Computed values

| Crystal | Space group | System | Method | Remark | Result | expt. |
|---|---|---|---|---|---|---|
| MnRh2Ge (manganese rhodium germanide) | Fm-3m, No. 225 | constrained to the MnCo2Ge lattice | DFT-PBEsol | - | total magnetic moment per atom 1.10 μB per atom | unstrained MnRh2Ge (L2_1, Fm-3m): saturation moment per atom 1.07 μB |
| CsNa2CuSe2 (cesium sodium copper selenide) | P4mm, No. 99 | - | DFT-PBEsol | doubtful | directionally averaged hole effective mass (harmonic mean) 1.110 m₀ | - |
| AlBP2 | P3m1, No. 156 | - | r²SCAN+D3(BJ) | - | formation energy from the elements -0.29 eV atom⁻¹ | - |
| Zr3Si3N8 | P-6, No. 174 | under biaxial strain of -1.6% in the (0001) plane | PET-MAD-S 1.6 (machine-learned potential) | - | energy difference ΔE with respect to the unstrained lattice 4.789 meV/atom; average in-plane normal stress (+ tensile, − compressive) -3.415 GPa | - |
| HgMnSSe | R3m, No. 160 | - | DFT (r2SCAN) | - | computed band gap 0.00 eV | - |
| B2PN | P-4m2, No. 115 | - | DFT-PBE | - | calculated density 3.150 g/cm³; average distance from each atom to its closest neighbor 1.741 Å; cell length a 2.907 Å; unit cell dimension c 4.155 Å; mean bond length between the B site and its 4 nearest neighbours 1.792 Å | - |
| BST50 | R3m, No. 160 | under biaxial strain of +2% in the (0001) plane | DFT-PBEsol | - | computed E_g^dir 2.219 eV | BaSrTi2O6 (alloy, Pm-3m): smallest direct gap 3.96 eV (film, optical transmittance) |
| Zn2SSe | P-4m2, No. 115 | -1.2% strain applied along the [001] axis | LDA (VWN) | - | computed band gap 1.26 eV | - |
| HgGa | Aem2 | on the lattice of InGa | DFT (r2SCAN) | doubtful | average DOS within approximately ±0.2 eV of the Fermi level 0.406 states/eV per atom | - |
| NiGeSTe | R3m, No. 160 | constrained to the SnGeSTe lattice | DFT-PBEsol | - | computed band gap 0.00 eV | - |
| VNbO4 | I-4m2 | +1% biaxial strain in the (001) plane, other dimensions held | DFT-PBEsol | - | average distance from each atom to its closest neighbor 1.988 Å; distance from vanadium to the closest atom in its first coordination shell 1.990 Å; maximum distance from V to its first-shell neighbors 2.029 Å | - |
| Se3MoO12 | P4, No. 75 | - | DFT (r2SCAN) | - | cell volume per atom 13.2 Å³ per atom | - |
| CsLaSn2O6 | I-42m | - | MACE-MPA-0 (machine-learned potential) | - | formation energy from the elements -2.10 eV atom⁻¹ | - |
| AlGa3N4 (aluminum gallium nitride) | P-43m, No. 215 | constrained to the Sc3AlN4 lattice | DFT-PBEsol | - | effective mass of electrons 0.12 m₀ | - |
| Ga3PAsBi | Imm2, No. 44 | - | MACE-MPA-0 (machine-learned potential) | - | cell volume per atom 25.4 Å³ per atom | - |
| Tm2Cr3Ir9As7 (thulium chromium iridium arsenide) | P-6, No. 174 | - | DFT-PBE | - | cell length a 10.01 Å; unit cell dimension c 3.914 Å | - |
| SrV2As2 | P-3m1 | - | DFT-PBE | - | average DOS within approximately ±0.2 eV of the Fermi level 0.496 states/eV per atom | - |
| HfGeO4 | Cmmm | on the lattice of TiGeO4 | PBE+U | - | computed E_g^dir 1.973 eV | - |
| TaWSSe3 | P3m1, No. 156 | - | rev-vdW-DF2 | - | average DOS within approximately ±0.2 eV of the Fermi level 0.449 states/eV per atom | - |
| Rb2KAsF6 | Fm-3m, No. 225 | constrained to the Rb2KInF6 lattice | DFT-PBEsol | - | directionally averaged hole effective mass (harmonic mean) 1.976 m₀ | - |
| anti-ReO3 copper nitride | - | -3.6% strain applied along the [001] axis | DFT (r2SCAN) | - | computed band gap 0.16 eV | unstrained Cu3N (Pm-3m): band gap 1.75 eV |
| intermetallic LiPbAlBi2 | Pmmm, No. 47 | - | DFT (r2SCAN) | - | average DOS within approximately ±0.2 eV of the Fermi level 0.503 states/eV per atom | - |
| MgZn2O3 (magnesium zinc oxide) | I-4m2, No. 119 | biaxially strained by +2.4% in the (001) plane, cell otherwise fixed | rigid-ion Morse (force field) | - | energy difference ΔE with respect to the unstrained lattice 11.53 meV/atom; average in-plane normal stress (+ tensile, − compressive) 6.155 GPa | - |
| Pb7S5Te2 | C2/m, No. 12 | +0.75% strain applied along the [010] axis | DFT-PBEsol | - | energy difference ΔE with respect to the unstrained lattice 0.288 meV/atom; uniaxial normal stress (compression negative) 0.439 GPa | - |
| GeSi2O6 | C222, No. 21 | +0.5% strain applied along the [100] axis | GLLB-SC | doubtful | directionally averaged hole effective mass (harmonic mean) 3.534 m₀ | - |
| PbSi2C3 | Imm2, No. 44 | +0.8% strain applied along the [010] axis | DFT-PBE | - | effective mass of electrons 0.30 m₀ | - |
| body-centered cubic potassium | - | - | rev-vdW-DF2 | - | single-crystal elastic constant C44 2.64 GPa; Poisson's ratio (Hill) 0.388 | C44 1.9 GPa (bcc, 298 K), Poisson's ratio 0.35 (bcc, 298 K, annealed) |
| Zr2Sn2SSe7 | - | free-standing 2D crystal, +1.2% in-plane uniaxial strain perpendicular to the shortest lattice vector | WC | - | workfunction 5.88 eV | - |
| fluorite-type SnO2 | Fm-3m | - | DFT-PBEsol | doubtful | average DOS within approximately ±0.2 eV of the Fermi level 0.014 states/eV per atom | - |
| Cd4TeSeS2 | Cm, No. 8 | - | hybrid DFT (HSE06) | - | computed E_g^dir 1.062 eV | - |
| GeBi4Te7 | P-3m1, No. 164 | under an applied pressure of 4 GPa | HSE06@PBE | doubtful: the step to a band edge, which was taken from another method's bands, may not hold here | computed E_g^dir 0.535 eV | GeBi4Te7 (P-3m1) at ambient pressure: band gap 0.22 eV (0 K) |
| tantalum phosphide | I4_1md, No. 109 | - | DFT (LDA) | without LO-TO splitting | top zone-centre optical mode 415 1/cm | highest zone-centre phonon 410.9 cm⁻¹ (non-centrosymmetric body-centred tetragonal (NbAs type), single crystal, 300 K, polarized micro-Raman) |